crystal; symmetry; case; theory; result; experimental value
BiCuOTe; P4/nmm; -; r2SCAN; K0 75 GPa; -
Ba3RuO6; P21/c; -; r2SCAN; atomic volume 16.7 Å^3/atom; -
Mn4Pt10ZnGe; P2/m; (001) slab; r2SCAN; specific surface energy 1.68 J/m2; -
In4AsP3; Amm2; (111) slab; r2SCAN; specific surface energy 0.83 J/m2; -
Y4Zr3O12; P-1; -; r2SCAN; "self-trapped electron level depth 1.52 eV; electron self-trapping energy 0.49 eV; Zr-site electron polaron level below the conduction band edge 1.52 eV"; -
PbO; Cmcm; -; r²SCAN+rVV10; ΔEf -1.22 eV per atom; PbO (phase not stated): formation enthalpy = -217.32 kJ/mol (298.15 K)
chalcopyrite ZnSiAs2; -; -; r2SCAN; r2SCAN high-frequency relative permittivity 10.92; electronic permittivity = 10.475 (along c)
ZB InP; -; spin polarization neglected; r2SCAN; atomic volume 25.8 Å^3/atom; InP (F-43m): volume = 25.41 Å³/atom (diffraction)